## Ta2TiN3 (P-6m2), at 4 GPa
WC results
calculated band gap: 0.0 eV

## TiCaO2Te (No. 156), applied [0001]–[1-100] shear of +4.5%
DFT (PBE) results
electronic DOS in a window of about ±0.2 eV centered on the Fermi energy: 0.237 states/eV per atom
strain energy E_s: 4.178 meV atom⁻¹
shear stress τ: 1.687 GPa

## Cu4Ni (No. 166)
PET-OMat-S (machine-learned potential) results
polycrystalline shear modulus in the Voigt-Reuss-Hill approximation: 60.05 GPa
isotropic Young's modulus in the Voigt–Reuss–Hill (VRH) scheme: 159.6 GPa
elastic tensor component C11: 260.8 GPa
elastic tensor component C12: 112.4 GPa
elastic tensor component C13: 94.30 GPa
elastic tensor component C33: 272.4 GPa

## GaInO3 (No. 8), under uniaxial strain of +0.8% in the [001] direction
r2SCAN meta-GGA results
CBM effective mass: 0.21 m_e

## Ga2AlN3 (P3m1)
HSE06@PBE results
calculated band gap: 3.4 eV
experimental value: Ga2AlN3 (alloy, P63mc): band gap 4.09 eV (film, photoluminescence peak)

## Ba3Cd2As4 (C2/m)
DFT (PBE) results
mean Cd-site bond distance (CN = 4): 2.814 Å

## Ge-IV, 2 GPa
Tersoff (force field) results
atomic volume: 20 A^3/atom
experimental value: Ge (Fd-3m) at ambient pressure: volume 22.64 Å³/atom (298 K, diffraction)

## CuSe (P4/nmm)
r2SCAN+D3(BJ) results
atomic volume: 19 A^3/atom
experimental value: CuSe (P63/mmc): volume 19.31 Å³/atom (diffraction)